DFT results

| compound | symmetry | system | lab value | method | remark | result |
|---|---|---|---|---|---|---|
| rhombohedral Co1 Mn1 O3 | R-3 | +1.6% (0001) biaxial strain, out-of-plane dimension fixed | - | DFT-PBEsol | not the ground state; doubtful | strain-induced change in total energy 5.842 meV atom⁻¹ |
| D023 HfAl3 | - | under 5 GPa pressure | HfAl3 (I4/mmm) at ambient pressure: band gap = 0 eV (metallic, no gap) | DFT-r2SCAN | - | computed energy band gap 0.00 eV |
| wurtzite SiC | - | under biaxial strain of +1.5% in the (0001) plane | unstrained SiC (3C, F-43m): smallest direct gap = 5.8 eV (X5v-X1c critical point transition, assigned with band calculation, reflectivity) | GFN1-xTB (tight binding) | - | computed minimum direct band gap 4.282 eV |
| cotunnite HfO2 | Pnma | -0.75% biaxial strain in the (100) plane | - | DFT-r2SCAN | - | d_max from O to its first coordination shell 2.276 angstrom; εzz (z normal to the (100) plane) 0.572 % |
| cubic Al2 O3 | Ia-3 | with the lattice vectors of Mn2O3 | - | DFT-PBEsol | - | average distance from each atom to its closest neighbor 1.956 angstrom; average nearest-neighbor distance at the 6-coordinate Al site 2.019 angstrom |
| orthorhombic Hf1 La1 N1 O2 | Pmma | under 3 GPa pressure | - | DFT-r2SCAN | - | volume 13.8 Å³/atom |
| orthorhombic Ca1 O6 Ru2 Sr1 | Imm2 | - | - | SevenNet-l3i5 (machine-learned potential) | - | minimum optical phonon frequency ω_min at the Γ point (imaginary modes negative) 31.02 cm^-1 |
| monoclinic ordered Ge0.5Si2.5N4 | Pm | under biaxial strain of -0.75% in the (001) plane | - | HSE06@PBE | - | computed minimum direct band gap 5.673 eV |
| rhombohedral Bi2 Ge1 Te4 | R-3m | - | - | GFN1-xTB (tight binding) | - | minimum optical phonon frequency ω_min at the Γ point (imaginary modes negative) -149.2 cm^-1 |
| cubic BAs | F-43m | -0.5% biaxial strain in the (001) plane | unstrained BAs (F-43m): volume = 13.63 Å³/atom (diffraction) | SCAN | - | volume 13.5 Å³/atom |
| orthorhombic Mo1 Ta1 | Cmmm | under biaxial strain of +0.75% in the (100) plane | - | PET-OMat-S (machine-learned potential) | - | strain-induced change in total energy 1.889 meV atom⁻¹; mean biaxial stress (tension positive) 2.397 GPa |
| CoPd | P-6m2 | -0.75% uniaxial strain along [0001] | - | DFT-PBEsol | - | volume 12.7 Å³/atom |
| rhombohedral F12 Pd1 Pt1 Rb4 | R-3m | - | - | PET-OMat-S (machine-learned potential) | - | volume 18.9 Å³/atom |
| orthorhombic ordered ScGe0.5Si0.5 | Amm2 | under biaxial strain of +1% in the (001) plane | - | DFT-PBE | - | computed energy band gap 0.00 eV |
| rhombohedral La1 Na1 O2 | R-3m | - | - | PBE+D3 | - | hole conductivity effective mass (directional harmonic mean) 1.264 m_0 |
| A15 Nb3Al | Pm-3n | - | formation enthalpy = -77 kJ/mol (powder, 298 K, Knudsen effusion vapour pressure) | DFT-PBEsol | - | formation energy from the elements -0.18 eV per atom |
| cubic Al1 Au1 Sc1 | F-43m | - | - | MACE-MPA-0 (machine-learned potential) | without LO-TO splitting | ω_max(Γ) 214 cm^-1 |
| ordered GaTe0.5Se0.5 | - | freestanding sheet | - | HSE06@PBE | - | computed energy band gap 1.84 eV |
| monoclinic Au1 In1 S3 | Cc | - | - | HSE06@PBE | - | computed energy band gap 2.01 eV |
| trigonal Al1 Ga5 Sb6 | P3m1 | under 3 GPa pressure | - | DFT-PBE | doubtful: the gap is so narrow that the bands may be inverted | hole conductivity effective mass (directional harmonic mean) 0.045 m_0 |
| rhombohedral Cr7 W6 | R-3m | under biaxial strain of +0.75% in the (0001) plane | - | DFT-PBE | doubtful: the average over energy may be far from the value at the Fermi level itself, and can even change the other way | density of states N(E) averaged over approximately EF ± 0.4 eV 1.077 states/eV per atom |
| MnFePt3Ni3 | P4mm | - | - | DFT-PBE | - | ρ 13.63 g cm⁻³; average distance from each atom to its closest neighbor 2.583 angstrom; lattice parameter a 3.800 angstrom; unit cell dimension c 7.359 angstrom; average nearest-neighbor distance at the 12-coordinate Pt site 2.707 angstrom |
| Si | C2/m | +0.8% biaxial strain in the (001) plane | unstrained Si (Fd-3m): volume = 20.02 Å³/atom (diffraction) | GFN1-xTB (tight binding) | - | volume 23.1 Å³/atom |
| rhombohedral Au1 Pd4 Sc1 Zn2 | R-3m | - | - | DFT-r2SCAN | doubtful: it includes the strain energy of another functional's geometry | formation energy from the elements -0.60 eV per atom |
| trigonal Al2 In1 Sb3 | P3m1 | - | - | PET-MAD-S 1.6 (machine-learned potential) | - | Voigt–Reuss–Hill shear modulus 23.68 GPa; VRH-averaged elastic modulus E 61.02 GPa; elastic stiffness c11 84.55 GPa; elastic stiffness c12 32.32 GPa; elastic stiffness c13 26.54 GPa; elastic stiffness c33 92.47 GPa |
| WMo | R-3m | - | - | DFT-PBEsol | - | density of states N(E) averaged over approximately EF ± 0.2 eV 0.802 states/eV per atom |
| wurtzite InN | - | [0001] axis strained uniaxially by +1.6% | unstrained InN (P63mc): volume = 15.39 Å³/atom (diffraction) | SevenNet-0 (machine-learned potential) | - | volume 16.2 Å³/atom |
| monoclinic Ag2 As2 Cs3 K1 | Pm | - | - | DFT-PBE | - | elastic Debye temperature θD 113.4 K |
| HfSn3O8 | Amm2 | - | - | PBE0@PBE | - | computed energy band gap 3.84 eV |
| Pb2ZrSnO6 | P4/mmm | at 2.5 GPa | - | HSE06@PBE | - | computed energy band gap 3.55 eV |
| vacancy-ordered double perovskite Cs2SnCl6 | - | - | band gap = 3.9 eV (vacancy-ordered double perovskite) | WC | - | computed energy band gap 2.67 eV |
| InB2AlN4 | P3m1 | - | - | DFT-PBE | - | conduction-band effective mass 0.36 m_0 |